When BaZrO3 (Pm-3m) is measured, the smallest direct gap is 4.89 eV (cubic perovskite, UV-visible transmittance). At the GW (G0W0 from PBE) level, cubic BaZrO3 [Pm-3m] shows a calculated smallest direct gap of 4.848 eV. At the PET-MAD-S 1.6 (machine-learned potential) level, orthorhombic Ge<sub>2</sub>BiSb<sub>3</sub>S<sub>8</sub> [C222] shows an energy of formation of -0.18 eV/atom. According to DFT (PBEsol), tetragonal AlPO<sub>4</sub> [I-4] ([110] axis strained uniaxially by +1.2%) has a mean electron mass of 0.57 m_e. Measurements on unstrained FeSe (P4/nmm) find a volume of 19.65 Å³/atom (293 K, diffraction). According to rVV10, orthorhombic FeSe [Cmme] (+0.75% biaxial strain in the (001) plane) has a volume of 19.6 Å³/atom. According to r2SCAN meta-GGA, cubic Li<sub>2</sub>KInF<sub>6</sub> [Fm-3m] has a volume of 18.1 Å³/atom. At the DFT (PBEsol) level, rhombohedral InGa<sub>4</sub>PSb<sub>4</sub> [R3m] shows a density of states within about 0.2 eV of the Fermi level of 0.070 states/eV per atom. According to DFT (PBE), hexagonal Na<sub>2</sub>SrSnO<sub>4</sub> [P-6m2] ([0001] axis strained uniaxially by +0.8%) has a mean electron mass of 0.44 m_e. At the SevenNet-0 (machine-learned potential) level, monoclinic NaBiO<sub>3</sub> [C2/m] shows a bulk modulus of 52 GPa. When unstrained SiC (8H, P63mc) is measured, the band gap is 2.86 eV (indirect, exciton gap). At the HSE06+D4 level, 8H-SiC ([0001] axis strained uniaxially by -4.5%) shows a calculated band gap of 2.29 eV. When GeSe (Pnma) is measured, the formation enthalpy is -50.3 kJ/mol (298.15 K, fluorine combustion calorimetry). At the DFT (PBEsol) level, cubic GeSe shows an energy of formation of -0.30 eV/atom. Experiment gives RuTi (Pm-3m) a formation enthalpy of -154 kJ/mol (by calorimetry). At the revPBE level, B2 RuTi [Pm-3m] shows an energy of formation of -0.74 eV/atom. At the PET-OMAD-S+D3(BJ) (machine-learned potential) level, trigonal ordered In<sub>0.5</sub>Ga<sub>0.5</sub>Se [P-3m1] shows a volume of 25.2 Å³/atom. At the WC level, Ni2VSb [Fm-3m] (on the lattice of Ni2MnSb) shows a calculated band gap of 0.00 eV. According to r2SCAN meta-GGA, Pb3SeO6 [Cmcm] (remark: doubtful: it includes the strain energy of another functional's geometry) has an energy of formation of -1.16 eV/atom. According to AM05, Pt2GeSi [P21/m] (-0.5% biaxial strain in the (001) plane) has a calculated band gap of 0.00 eV. At the PBE+D3 level, tetragonal Li<sub>4</sub>AsH [I4<sub>1</sub>/a] (remark: without LO-TO splitting) shows a top optical phonon of 1014 cm-1. According to DFT (PBE), tetragonal GdCo<sub>2</sub>Si<sub>2</sub> [I4/mmm] ([001] axis strained uniaxially by +1.2%) has a volume of 15.0 Å³/atom. Experimentally, YNbO4 (C2/c) has a volume of 12.22 Å³/atom (diffraction). At the DFT (PBE) level, tetragonal YNbO<sub>4</sub> [P-4m2] shows a volume of 11.7 Å³/atom. At the DFT (PBE) level, rhombohedral InBSb<sub>2</sub> [R3m] shows a transverse speed of sound in a polycrystal of 1.929 km/s and an elastic Debye temperature of 214.8 K. According to DFT (PBE), trigonal MgCdZn<sub>2</sub>S<sub>4</sub> [P3m1] ([0001] axis strained uniaxially by -1%) has a hole mass (harmonic mean over directions) of 0.535 m_e, an energy relative to the unstrained cell of 0.695 meV/atom and a uniaxial stress, positive in tension of -0.901 GPa. At the DFT (PBEsol) level, rhombohedral BiAlO3 [R3c] (+1.2% uniaxial strain along [0001]) shows a volume of 11.2 Å³/atom. According to PET-OMat-S (machine-learned potential), RuNbO4 [Cmmm] (at 10 GPa) has a volume of 11.1 Å³/atom. At the DFT-LDA level, monoclinic Ga<sub>5</sub>P<sub>2</sub>As<sub>2</sub>Sb [Cm] shows a hole mass (harmonic mean over directions) of 0.085 m_e. At the SevenNet-l3i5 (machine-learned potential) level, Sn2Si3C2Ge3 [R3m] (+1.2% biaxial strain in the (0001) plane) (remark: doubtful: it relaxed to a cell whose proportions differ from the given one's by over 8%) shows a volume of 19.4 Å³/atom. According to DFT (PBEsol), orthorhombic Li<sub>12</sub>Sc<sub>4</sub>SO<sub>11</sub> [Amm2] (remark: doubtful: the gap is so narrow that the bands may be crossed or inverted) has a calculated band gap of 0.11 eV. According to PET-OMat-S (machine-learned potential), tetragonal MnFeIr<sub>3</sub>Ni<sub>3</sub> [P-4m2] has a bulk modulus of 164 GPa. At the DFT (PBEsol) level, RuCo4Ni2 [Cm] (+0.8% biaxial strain in the (010) plane) shows a longest distance from Ru to its first shell of neighbours of 2.563 Å and a strain normal to the (010) plane of -0.516 %. According to DFT (PBEsol), monoclinic ordered Si<sub>0.25</sub>Ge<sub>1.75</sub>Mo [Pm] ((001) in-plane biaxial strain of +4.5%, no out-of-plane cell relaxation) has a density of states within about 0.4 eV of the Fermi level of 0.183 states/eV per atom, an energy relative to the unstrained cell of 70.10 meV/atom and a mean in-plane stress, positive in tension of 14.77 GPa. According to DFT-LDA, hexagonal Cu<sub>2</sub>VN<sub>2</sub>Br [P-6m2] has a calculated band gap of 0.00 eV. At the LDA (VWN) level, tetragonal MgLa<sub>2</sub>O<sub>4</sub> [I4/mmm] ((001) biaxial strain, ε = -0.8%) shows a mean electron mass of 0.56 m_e. At the PET-MAD-S 1.6 (machine-learned potential) level, trigonal CSi<sub>5</sub> [P3m1] shows a volume of 16.7 Å³/atom. According to PW91, orthorhombic Si<sub>3</sub>CGe<sub>2</sub> [Imm2] ([010] axis strained uniaxially by +2%) has a density of states within about 0.2 eV of the Fermi level of 0.085 states/eV per atom.